Calculated properties

formula	space group	case	method	remark	result	observed
ZrCo6Ge3Si3	P-6m2	at 1.5 GPa	MS2	-	electronic density of states near the Fermi level (within about 0.4 eV) 0.469 states/eV per atom	-
CuPt-ordered In0.5Al0.5P	R3m, rhombohedral	-4.5% equibiaxial strain in (0001)	GFN1-xTB (tight binding)	-	volume 22.4 Å³/atom	-
ordered In0.5Ga0.5Se	P4/ncc, tetragonal	-	DFT (LDA)	doubtful	electronic density of states near the Fermi level (within about 0.4 eV) 0.120 states/eV per atom	-
Ir5B4	P6_3/mmc, hexagonal	+3% equibiaxial strain in (0001)	PET-OMAD-S (machine-learned potential)	-	volume 11.2 Å³/atom	-
ScInGaN3	P3m1	-	PET-MAD-S 1.6 (machine-learned potential)	-	volume 11.0 Å³/atom	-
α-lead(II) oxide	P4/nmm, tetragonal	-	vdW-DF-cx	-	computed direct gap Eg,dir 1.955 eV	smallest direct gap = 2.84 eV (300 K, optical absorption)
In5Ga3Te8	C2	-	PET-OMAD-S (machine-learned potential)	-	heat of formation -0.23 eV/atom	-
HfSiCN	R3m, rhombohedral	-	PET-OMat-S (machine-learned potential)	without LO-TO splitting	highest Γ-point phonon frequency 681 cm^-1	-
B2NAs	P-6m2	-	PET-MAD-S 1.6 (machine-learned potential)	doubtful: it includes the strain energy of another functional's geometry	heat of formation 0.63 eV/atom	-
PbCdSTe	R3m, rhombohedral	-	PET-OMat-S (machine-learned potential)	without LO-TO splitting	highest Γ-point phonon frequency 231 cm^-1	-
GaIn2B3N6	Cm, monoclinic	-	PET-MAD-S 1.6 (machine-learned potential)	-	lowest Γ-point phonon frequency excluding acoustic modes (imaginary reported as negative) 95.13 cm^-1	-
Co7Fe	P4/mmm, tetragonal	-	SevenNet-0 (machine-learned potential)	-	volume 10.9 Å³/atom	-
ordered PbS0.75Se0.25	R-3m, rhombohedral	-2% equibiaxial strain in (0001)	PBE0	-	computed direct gap Eg,dir 1.154 eV	-
ScInN2	Pm	+3% uniaxial strain along [100]	PET-OMat-S (machine-learned potential)	-	volume 12.5 Å³/atom	-
rhombohedral bismuth	R-3m, rhombohedral	-	DFT (PBE)	-	modulus of rigidity (Hill average) 10.83 GPa; Hill Young's modulus EH 28.97 GPa; elastic stiffness c11 66.01 GPa; elastic stiffness c12 24.78 GPa; elastic stiffness c13 20.01 GPa; elastic stiffness c33 29.64 GPa	shear modulus = 12.75 GPa (A7, 298 K), Young's modulus = 31.7 GPa (298 K), C11 = 62.8 GPa (trigonal, single crystal, 293 K), C12 = 24.4 GPa (single crystal, ultrasonic pulse echo), C13 = 24.7 GPa (trigonal, single crystal, 298 K, adiabatic), C33 = 38.1 GPa (301 K)
Cd2MgSeTe2	Cm, monoclinic	-	DFT (PBEsol)	-	reciprocal of the direction-averaged inverse hole effective mass 0.237 m_e; modulus of rigidity (Hill average) 13.71 GPa; Hill Young's modulus EH 37.16 GPa; νH 0.355; aggregate compressional wave velocity VP 3.464 km s⁻¹	-
Co4Ru5V	P4/mmm, tetragonal	-	revPBE	-	electronic density of states near the Fermi level (within about 0.2 eV) 1.300 states/eV per atom; spin polarization P close to the Fermi level -29.89 %; largest local spin magnetic moment μ_spin 1.466 μ_B	-
PdCoOSe	R3m	-	DFT (PBEsol)	-	θD from elastic constants 294.7 K	-
NiTiSi2	P4/mmm, tetragonal	-	WC	-	volume 12.5 Å³/atom	-
KAlSnO4	P31c	-	MACE-MPA-0 (machine-learned potential)	-	heat of formation -2.25 eV/atom	-
NbTi3C4	P-43m, cubic	ε_[110] = -2%, uniaxial	SevenNet-l3i5 (machine-learned potential)	-	volume 13.4 Å³/atom	-
Zn3Na2GeAs4	C222, orthorhombic	-	DFT (PBEsol)	-	volume 21.4 Å³/atom	-
PbSi2CGe2	P3m1	-0.8% biaxial strain in the (0001) plane	r2SCAN+rVV10	-	volume 18.4 Å³/atom	-
Ga2Mn2Lu2O9	Pbam, orthorhombic	-	DFT (r2SCAN)	-	largest local spin magnetic moment μ_spin 3.690 μ_B	-